Computed values

Within PBE, the GaInPAs(010) surface in Pm, monoclinic (6.1 Å film) is found to have a CBM depth below vacuum of 4.48 eV. Within PBE0@PBE, the Al2PSb(11-20) surface in R3m, rhombohedral (16.6 Å film) is found to have a CBM depth below vacuum of 3.70 eV. Within r2SCAN, the BaTeS2(100) surface in P-421m, tetragonal (3.6 Å film) is found to have a CBM depth below vacuum of 3.26 eV. the TlSe-type InTlSe2(101) surface (7.8 Å film) was studied in PBE, where its CBM depth below vacuum equals 3.57 eV. Within HSE06@PBE, the wurtzite GaN(10-10) surface (11.2 Å film) is found to have a CBM depth below vacuum of 3.89 eV. Experiment gives it an electron affinity of 4.06 eV ((10-10) face, scanning tunnelling spectroscopy in vacuum). Within PBEsol, the (11-20) surface of In2GaAl2As5 in R3m (6.2 Å film) is found to have a CBM depth below vacuum of 4.84 eV. Within PBE, a neutral S vacancy (VS) (next to 2 Sn and 1 Zr) in a sheet of Sn2ZrS6 (27-atom cell) (remark: doubtful) is found to have a CBM depth below vacuum of 5.40 eV. Within LAK, a nanosheet of Sn4S5Se3 in Pm, monoclinic (1 layer) (remark: doubtful) is found to have a CBM depth below vacuum of 4.99 eV. A neutral H vacancy (Vac_{H}) in a sheet of V2ZrO6H2 (33-atom cell) was studied in HSE06 (remark: doubtful), where its CBM depth below vacuum equals 4.15 eV. Within PBE+D3(BJ), a nanosheet of Bi2SeTe2 in R3m, rhombohedral (2 layers) (remark: doubtful) is found to have a CBM depth below vacuum of 5.04 eV. the Mg2SrCO(11-20) surface in P3m1, trigonal (3.7 Å film) was studied in PBEsol, where its CBM depth below vacuum equals 2.97 eV. Within PBEsol, the InSc3N4(11-20) surface in R-3m, rhombohedral (8.0 Å film) is found to have a CBM depth below vacuum of 3.28 eV.